compound; space group; case; theory; theoretical band-gap energy [eV]; expt.
Rb₂TeBr₂Cl₂I₂; C2/m, No. 12; uniaxially strained by -4.5% along [010], zero transverse strain; GW (G0W0 from PBEsol); 3.06; -
La4AsTe3; R-3m; -; r2SCAN; 0.00; -
AgCu₅P; P4/mmm, No. 123; +2.4% biaxial strain parallel to (100), zero out-of-plane strain; PBEsol; 0.00; -
MnFeGe₂; P4/mmm, No. 123; -1.5% equibiaxial strain in (100); PBEsol+DMFT; 0.00; -
Cu₅Hg₂Al; I4/mmm, No. 139; -; HSE06; 0.00; -
Nb₃Cr₅; Im-3m, No. 229; -; HSE06; 0.00; -
HfZr2VN4; Cm; +1.5% uniaxial strain along [100], other dimensions held; PBEsol; 0.00; -
Zr₂AlO₅; Cmcm, No. 63; -; HSE06; 0.00; -
alpha-Li₃N; -; +2.4% equibiaxial strain in (0001); PBE0; 2.58; unstrained Li3N (hexagonal alpha-Li3N, P6/mmm): band gap 2.18 eV (single crystal, optical measurement)
Zr₃VAu₂; Cm, No. 8; -; HSE06; 0.00; -
L12 PtNi₃; -; -1.5% axial strain in the [110] direction; PBEsol+SOC; 0.00; -
Pt₅CuSi; P4/mmm, No. 123; -; HSE06; 0.00; -
B1 YN; -; -1.6% equibiaxial strain in (110); HSE06; 0.98; unstrained YN (Fm-3m): band gap 1.5 eV
CuCr₄AlSe₈; F-43m, No. 216; +2% axial strain in the [110] direction; HSE06; 0.90; -
Zr₈W; I4/mmm, No. 139; +1% biaxial strain parallel to (001), zero out-of-plane strain; PBEsol; 0.00; -
TiCo₆Ge₆; P6/mmm, No. 191; uniaxially strained by -2.25% along [0001], zero transverse strain; OFR2; 0.00; -